DFT-LDA gives Ge3 S2 Se1 (#164) an elastic constant C44 of 77.90 GPa, a Poisson's ratio (Hill average) of 0.208, a longitudinal speed of sound in a polycrystal of 5.389 km/s, a transverse speed of sound in a polycrystal of 3.273 km/s and an elastic Debye temperature of 396.9 K.
PET-OMat-S (machine-learned potential) gives fcc cobalt metal (+1.2% (001) biaxial strain) a volume of 11 Å³/atom. As measured, unstrained Co (Fm-3m) has a volume of 11.17 Å³/atom (diffraction).
DFT (PBEsol) predicts that CaZn4Cu intermetallic (#65) has a lattice constant a of 5.267 Å, a lattice constant b of 8.976 Å, a lattice constant c of 4.137 Å, a density of 6.200 g/cm³, a mean distance to the nearest neighbour of 2.616 Å and a shortest distance from Ca to its first shell of neighbours of 2.994 Å.
PET-OMat-S (machine-learned potential) gives ordered Sn0.5Ge1.5Pb (#119) (remark: without LO-TO splitting) a top optical phonon of 199 cm-1.